{"compound": "NaLiSc2Te4", "space_group": "Cccm", "method": "r2SCAN+rVV10", "computed band gap [eV]": 0.82}
{"compound": "Ca2PbF6", "space_group": "No. 164", "method": "HSE06", "computed band gap [eV]": 6.09}
{"compound": "ordered MgIn0.2Al1.8Te4", "space_group": "No. 82", "method": "r2SCAN+rVV10", "computed band gap [eV]": 2.32}
{"compound": "Ca6GeO8", "space_group": "No. 225", "method": "HSE06", "computed band gap [eV]": 4.37}
{"compound": "2H-WS2", "space_group": "P63/mmc", "method": "G0W0 with spin-orbit coupling", "computed band gap [eV]": 1.50, "experiment": "band gap = 1.49 eV (scanning tunnelling spectroscopy)"}
{"compound": "SrAl2C2", "space_group": "No. 164", "method": "HSEsol", "computed band gap [eV]": 1.08}
{"compound": "Ba4Ca8H21F3", "space_group": "No. 150", "method": "HSE06", "computed band gap [eV]": 4.16}
{"compound": "cubic Hf3N4", "space_group": "I-43d", "method": "r2SCANh", "computed band gap [eV]": 1.96, "experiment": "band gap = 1.8 eV (cubic Th3P4 type, nearly direct; spectroscopy combined with theory, soft X-ray spectroscopy)"}